At the DFT-LDA level, InBNP (space group Pmm2, no. 25) (remark: doubtful: it includes the strain energy of another functional's geometry) shows a ΔH_f of 0.50 eV/atom.

According to DFT (PBEsol), β-lead(IV) oxide (space group P4₂/mnm, no. 136) has a V/N of 14.2 Å³/atom. Experiment gives it a volume of 13.87 Å³/atom (diffraction).

According to WC, Si7C (space group C2/m) (+1.5% biaxial strain in the (001) plane) has a density of states within about 0.4 eV of the Fermi energy of 0.088 states/eV per atom.

At the LDA (VWN)+SOC level, a sheet of TiSe2 (+2% biaxial strain in its plane) (remark: doubtful) shows a density of states within about 0.2 eV of the Fermi energy of 0.243 states/eV per atom.

At the r2SCAN meta-GGA level, calcium tin oxide (space group Amm2, no. 38) shows a ΔE relative to Pm3̄m of -13.61 meV per atom.

According to DFT (PBE), ordered Hf₀.₅Zr₀.₅O₂ (space group Pc, no. 7) (at 2.5 GPa) has a theoretical bandgap energy of 3.80 eV.

According to WC, a freestanding sheet of ReMoS₄ (+1.6% biaxial strain in its plane) has a density of states within about 0.2 eV of the Fermi energy of 0.586 states/eV per atom.

At the PET-OMAD-S (machine-learned potential) level, lithium metahafnate (space group C2/m, no. 12) (+1% biaxial strain in the (001) plane) shows an E_strain of 2.103 meV per atom and an average in-plane normal stress (+ tensile, − compressive) of 3.137 GPa.

According to r2SCAN meta-GGA, Cs2CuAlCl6 (space group Fm-3m) has a ΔH_f of -1.75 eV/atom.

According to DFT (PBE), ordered CdSe₀.₇₅S₀.₂₅ (space group P4̄3m, no. 215) (+1% biaxial strain in the (001) plane, other dimensions held) has a mean distance to the closest neighbouring atom of 2.642 Å, a minimum first-shell distance around Se of 2.695 Å and a distance from Se to its farthest first-shell neighbor of 2.696 Å.

At the PET-OMAD-S (machine-learned potential) level, Si₃Sb₄ (space group P6₃/m, no. 176) shows a compression modulus of 36 GPa.

At the DFT (PBEsol) level, NiPtGe (space group Pm, no. 6) (+1.6% biaxial strain in the (010) plane) shows a density of states within about 0.4 eV of the Fermi energy of 0.286 states/eV per atom.

According to MACE-MPA-0 (machine-learned potential), LuAl2BO6 (space group R32) has a V/N of 9.5 Å³/atom.

According to HSE06@PBE, beta-trisilicon tetranitride (space group P6₃/m, no. 176) (started as P63/m) has a theoretical bandgap energy of 5.78 eV. Measurements on Si3N4 (amorphous) find a band gap of 5.0 eV (approximate value).

At the PET-OMAD-S (machine-learned potential) level, InBN₂ (space group Cm, no. 8) shows a frequency of the lowest Γ-point optical mode (negative values denote imaginary frequencies) of 85.13 1/cm.

According to DFT (PBEsol), Heusler Rh2CuSn (space group Fm-3m) (+2.4% biaxial strain in the (001) plane) has a frequency of the lowest Γ-point optical mode (negative values denote imaginary frequencies) of 147.3 1/cm.